First-principles data

1. Li2EuGeS4 (I-42m): HSE06+D3 ΔEf -1.46 eV per atom
2. α-beryllia: BEEF-vdW (remark: without LO-TO splitting) highest-frequency Γ mode without LO–TO splitting 872 cm⁻¹; vs experiment: highest zone-centre phonon = 1097 cm⁻¹ (bromellite, Raman)
3. omeiite (OsAs2) (Pnnm): HSEsol V/N 16.5 Å^3/atom; vs experiment: volume = 16.66 Å³/atom (298 K, diffraction)
4. calcium fluoride (Fm-3m, no. 225): OFR2 (remark: without LO-TO splitting) highest-frequency Γ mode without LO–TO splitting 326 cm⁻¹; vs experiment: highest zone-centre phonon = 323 cm⁻¹ (fluorite, single crystal, 300 K, Raman spectroscopy)
5. paraelectric SbSI (Pnma): revPBE+D3 bulk modulus B0 27 GPa
6. Cu3SbSe4 (I-42m): r2SCAN-L cell length a 5.697 Å, cell parameter along the c axis 11.357 Å; vs experiment: a = 5.654, c = 11.256 Å (298 K)
7. high-temperature monoclinic Bi2MoO6: PBE+D3 (remark: D3 may have made this false) ΔEf -1.67 eV per atom
8. rock-salt lithium fluoride: PET-OMat (a learned potential that was trained on PBE), at its own relaxed structure and not DFT's V/N 8.4 Å^3/atom; vs experiment: volume = 8.17 Å³/atom (diffraction)